First-principles data

| Compound | Symmetry | Case | Functional | V/N [Å³ per atom] | observed |
|---|---|---|---|---|---|
| F4 Na1 Sc1 | R-3m | +1.6% uniaxial strain along [0001] | DFT (PBE) | 12.8 | unstrained F4 Na1 Sc1 (P31): volume = 12.50 Å³/atom (293 K, diffraction) |
| ordered AlAs0.5P0.5 | P3m1 | - | DFT (PBE) | 22.2 | - |